Computed values

- BiI (P-1): rVV10 theoretical widest gap near the Fermi level 0.377 eV, theoretical gap between filled and empty levels 0.377 eV; vs expt.: BiI (C2/m): band gap 0.17 eV (roughly, a direct gap, at 80 K, by angle-resolved photoemission, on a single crystal)
- YbAl3B4O12 (R32): HSEsol (remark: 4f levels left out) theoretical widest gap near the Fermi level 7.524 eV, theoretical gap between filled and empty levels 7.524 eV
- hexagonal ZnS, rhodium substitutional on zinc, on 1 of 18 sublattice sites: r²SCAN+D3(BJ)-ATM theoretical widest gap near the Fermi level 1.079 eV, theoretical gap between filled and empty levels 1.079 eV; vs expt.: undoped ZnS (2H, P63mc): band gap 3.91 eV (2 K, gap at Gamma)
- Sb2S2Se (R-3m), phosphorus substitutional on selenium, on 1 of 7 sublattice sites: TASK theoretical widest gap near the Fermi level 1.085 eV, theoretical gap between filled and empty levels 0.000 eV; vs expt.: Sb2S2Se (alloy, Pnma): band gap 1.42 eV (film, optical transmission)
- CuBC4N4 (P-43m), tungsten substitutional on copper, on 1 of 4 sublattice sites: optB86b-vdW theoretical widest gap near the Fermi level 1.091 eV, theoretical gap between filled and empty levels 0.000 eV
- Ag2SnSe3 (Fdd2), manganese substitutional on silver (site 1 of 3), on 1 of 8 sublattice sites: HISS (remark: doubtful: the moment doesn't fit the electron count, so bands are partly filled on this k-mesh) theoretical widest gap near the Fermi level 0.320 eV, theoretical gap between filled and empty levels 0.000 eV, net spin moment of the cell 4.5 μB, largest spin moment on one atom 4.455 μB; vs expt.: undoped Ag2SnSe3 (phase not stated): band gap 0.81 eV (293 K, photoelectric measurements)
- HfO2 (P42/nmc), Cr substituting for Hf, 1 in 8: B3LYP theoretical widest gap near the Fermi level 4.510 eV, theoretical gap between filled and empty levels 4.510 eV, net spin moment of the cell 2 μB, largest spin moment on one atom 1.727 μB; vs expt.: undoped HfO2 (phase not stated): band gap 5.65 eV (indirect)
- In7GaTe3Se5 (P3m1): M08-SO theoretical widest gap near the Fermi level 1.926 eV, theoretical gap between filled and empty levels 1.926 eV
- Ag2H2OFI (P21), Br substituting for F, 1 in 4: GW (G0W0@r²SCAN) theoretical widest gap near the Fermi level 2.902 eV, theoretical gap between filled and empty levels 2.902 eV
- Mg3Sn5O8 (Pm), neutral Sn vacancy (site 4 of 5), 32-atom cell: HSE06+D3(BJ) theoretical widest gap near the Fermi level 1.754 eV, theoretical gap between filled and empty levels 0.000 eV
- CaMgGe (P4/nmm), antimony substitutional on germanium, on 1 of 8 sublattice sites: HSE06 hybrid DFT theoretical widest gap near the Fermi level 0.620 eV, theoretical gap between filled and empty levels 0.000 eV
- Sr2PbO4-type Cd2SnO4: rev-vdW-DF2 theoretical widest gap near the Fermi level 0.497 eV, theoretical gap between filled and empty levels 0.497 eV
- Y2CS (R-3m): HSE06 hybrid DFT theoretical widest gap near the Fermi level 0.442 eV, theoretical gap between filled and empty levels 0.442 eV
- Ge2HfTiO6 (R3m), neutral germanium monovacancy (site 2 of 2), supercell of 40 atoms: HSE06 hybrid DFT theoretical widest gap near the Fermi level 2.731 eV, theoretical gap between filled and empty levels 2.731 eV
- ZnGa2SiAs4 (I-42m): HSE06 hybrid DFT theoretical widest gap near the Fermi level 1.699 eV, theoretical gap between filled and empty levels 1.699 eV
- CrPO5, N substituting for P in a sheet, 1 in 4: HSE06 hybrid DFT theoretical widest gap near the Fermi level 3.454 eV, theoretical gap between filled and empty levels 3.454 eV, net spin moment of the cell 4 μB, largest spin moment on one atom 0.933 μB
- Cd3HgS4 (Pm), magnesium substitutional on mercury, on 1 of 4 sublattice sites: DFT (PBEsol) theoretical widest gap near the Fermi level 0.872 eV, theoretical gap between filled and empty levels 0.872 eV
- calcite-type FeBO3 (R-3c), neutral boron-on-iron antisite, supercell of 40 atoms: r²SCAN50 theoretical widest gap near the Fermi level 8.195 eV, theoretical gap between filled and empty levels 8.195 eV, net spin moment of the cell 5 μB, largest spin moment on one atom 4.453 μB
- Gd2SiO5 (P21/c): HSE06 hybrid DFT theoretical widest gap near the Fermi level 6.351 eV, theoretical gap between filled and empty levels 6.351 eV, largest spin moment on one atom 6.936 μB; vs expt.: band gap 5.95 eV (monoclinic, single crystal)
- CaMnGe2O7 (C2): HSE06 hybrid DFT theoretical widest gap near the Fermi level 2.813 eV, theoretical gap between filled and empty levels 2.813 eV, largest spin moment on one atom 2.733 μB
- Sr3Ti2SnO9 (P-3m1), Zr substituting for Ti, 1 in 4: DD-r²SCANH theoretical widest gap near the Fermi level 4.816 eV, theoretical gap between filled and empty levels 4.816 eV
- Si2GeSn (P2/m): HSE06 hybrid DFT theoretical widest gap near the Fermi level 0.266 eV, theoretical gap between filled and empty levels 0.266 eV
- ZnGa2O4 (Imma), neutral zinc monovacancy, supercell of 28 atoms: DD-RSH-CAM theoretical widest gap near the Fermi level 1.743 eV, theoretical gap between filled and empty levels 1.119 eV, net spin moment of the cell 2 μB, largest spin moment on one atom 0.490 μB
- FeSeS (P21/c), Sb substituting for S, 1 in 8: HSE06 hybrid DFT theoretical widest gap near the Fermi level 0.711 eV, theoretical gap between filled and empty levels 0.711 eV, net spin moment of the cell 1 μB, largest spin moment on one atom 0.506 μB
- TeO3 (R-3c), lithium substitutional on tellurium, on 1 of 8 sublattice sites: SCAN theoretical widest gap near the Fermi level 0.525 eV, theoretical gap between filled and empty levels 0.000 eV; vs expt.: undoped TeO3 (VF3-type rhombohedral (phase I, beta-TeO3), R-3c): band gap 3.25 eV (powder)
- BaCaMnTe3 (Cmcm), neutral calcium-on-barium antisite, supercell of 36 atoms: HSE03 (remark: not the ground state) theoretical widest gap near the Fermi level 1.813 eV, theoretical gap between filled and empty levels 1.813 eV, net spin moment of the cell 30 μB, largest spin moment on one atom 4.572 μB
- Cu3Mo2O9 (P-1): PBE0 theoretical widest gap near the Fermi level 3.967 eV, theoretical gap between filled and empty levels 3.967 eV, largest spin moment on one atom 0.746 μB; vs expt.: Cu3Mo2O9 (monoclinic P2_1/m, P21/m): ordered moment 0.57 μB (for Cu, 1.6 K, neutron powder diffraction)
- HgTe (F-43m), bismuth substitutional on mercury, on 1 of 16 sublattice sites: HSE06 hybrid DFT theoretical widest gap near the Fermi level 0.400 eV, theoretical gap between filled and empty levels 0.000 eV; vs expt.: undoped HgTe (F-43m): band gap 0.0 eV (300 K)
- SnGe2Te3 (Cm), neutral Te vacancy (site 4 of 6), 36-atom cell: DD-RSH-CAM theoretical widest gap near the Fermi level 0.413 eV, theoretical gap between filled and empty levels 0.413 eV
- Rb3Mn2Br7 (I4/mmm), neutral rubidium monovacancy (12-fold site), supercell of 24 atoms: mTASK (remark: not the ground state) theoretical widest gap near the Fermi level 3.389 eV, theoretical gap between filled and empty levels 0.000 eV
- post-perovskite MgGeO3 (Cmcm), Lu substituting for Mg, 1 in 6: r²SCAN+rVV10 theoretical widest gap near the Fermi level 3.118 eV, theoretical gap between filled and empty levels 0.000 eV; vs expt.: undoped MgGeO3 (Pbca): optical gap 5.68 eV (polycrystal, 295 K, diffuse reflectance)
- BiFeO3 (R-3), antimony substitutional on bismuth, on 1 of 8 sublattice sites: DFT (PBEsol) theoretical widest gap near the Fermi level 0.391 eV, theoretical gap between filled and empty levels 0.391 eV